H-phase Ti2CAl was studied in r2SCAN, where its formation energy from the elements equals -0.83 eV/atom.

ordered AlAs0.5P0.5 (R-3m) was studied in PET-OMAD-S (machine-learned potential), where its formation energy from the elements equals -0.30 eV/atom.

Within PBE, Ti2CuGa (P4/mmm) is found to have a formation energy from the elements of -0.28 eV/atom.

VFeSb (F-43m) was studied in PET-OMat-S+D3(BJ) (machine-learned potential), where its formation energy from the elements equals -0.24 eV/atom.

ordered W0.5Mo2.5Pt (P-4m2) was studied in r2SCAN+rVV10 (remark: doubtful: it includes the strain energy of another functional's geometry), where its formation energy from the elements equals -0.09 eV/atom.

Within PBEsol, anatase (TiO2) is found to have a formation energy from the elements of -3.16 eV/atom. In the lab, TiO2 (I41/amd) shows a formation enthalpy of -939.7 kJ/mol, or -3.246 eV/atom (anatase, 298 K).

TaTiC2 (P4/mmm) was studied in PET-OMAD-S (machine-learned potential), where its formation energy from the elements equals -0.89 eV/atom.

Within PBE, rock-salt TaC (Fm-3m) is found to have a formation energy from the elements of -0.64 eV/atom. When it is measured, the formation enthalpy is -144.1 kJ/mol (compiled thermochemical value).

TiNbMoC2 (R3m) was studied in PET-OMat-S (machine-learned potential), where its formation energy from the elements equals -0.53 eV/atom.

KNaTe (P4/nmm) was studied in PBEsol, where its formation energy from the elements equals -0.98 eV/atom.

NbN (P63mc) was studied in SevenNet-l3i5 (machine-learned potential), where its formation energy from the elements equals -0.73 eV/atom. Experimentally, NbN (phase not stated) has a formation enthalpy of -56.2 kcal/mol (298 K).

Within vdW-DF2, D022 TaAl3 (remark: doubtful: it includes the strain energy of another functional's geometry) is found to have a formation energy from the elements of -0.29 eV/atom. Experimentally, it has a formation enthalpy of -26.1 kcal/mol (298 K).

TaNbN (P4/nmm) was studied in r2SCAN, where its formation energy from the elements equals -0.82 eV/atom.

Within PET-OMAD-S (machine-learned potential), In2PN (R3m) is found to have a formation energy from the elements of 0.06 eV/atom.

Within rev-vdW-DF2, TiZn3 (Fm-3m) is found to have a formation energy from the elements of -0.10 eV/atom.

Within PBEsol, half-Heusler LiZnAs is found to have a formation energy from the elements of -0.50 eV/atom.

Within PBE, Lu2InN3 (P-3m1) is found to have a formation energy from the elements of -1.13 eV/atom.

Within r2SCAN, Ti2Ga (P63/mmc) is found to have a formation energy from the elements of -0.46 eV/atom. In the lab, Ti2Ga (P63/mmc) shows a formation enthalpy of -117 kJ/mol (powder, 298 K, direct synthesis calorimetry).

NbHfCN (P4/mmm) was studied in PBEsol, where its formation energy from the elements equals -1.23 eV/atom.

Within rev-vdW-DF2, TiAu2In (Fm-3m) (remark: doubtful: it includes the strain energy of another functional's geometry) is found to have a formation energy from the elements of -0.31 eV/atom.

Within LDA, Ni3O (P6322) (remark: doubtful: it includes the strain energy of another functional's geometry) is found to have a formation energy from the elements of -0.21 eV/atom.

Within PBE, Nb2HfCN2 (I4/mmm) (remark: doubtful: it includes the strain energy of another functional's geometry) is found to have a formation energy from the elements of -1.11 eV/atom.

rock-salt ScAs (Fm-3m) was studied in PBEsol, where its formation energy from the elements equals -1.41 eV/atom. As measured, it has a formation enthalpy of -268 kJ/mol, or -1.39 eV/atom (298 K).

GaYN2 (P-4m2) was studied in PBE, where its formation energy from the elements equals -0.76 eV/atom.

TiWCo6 (P-6m2) was studied in PBEsol, where its formation energy from the elements equals -0.23 eV/atom.

Mg2Ni3P (R-3m) was studied in SevenNet-0 (machine-learned potential), where its formation energy from the elements equals -0.50 eV/atom.

ordered K0.75Li0.25I (Pm-3m) was studied in PBE+D3(BJ), where its formation energy from the elements equals -1.67 eV/atom.

ordered Zn0.75Cd0.25O (Pm-3m) was studied in PBEsol, where its formation energy from the elements equals -1.21 eV/atom.

Within PBE, ordered Mg0.75Zn0.25O (Cm) is found to have a formation energy from the elements of -2.33 eV/atom.

Within PBE, HfZrTi2N4 (I-4m2) is found to have a formation energy from the elements of -1.71 eV/atom.

Within PBEsol, Ta2ZrC3 (I4/mmm) is found to have a formation energy from the elements of -0.76 eV/atom.

Within r2SCAN, Hf2TiNbN4 (I-4m2) is found to have a formation energy from the elements of -1.70 eV/atom.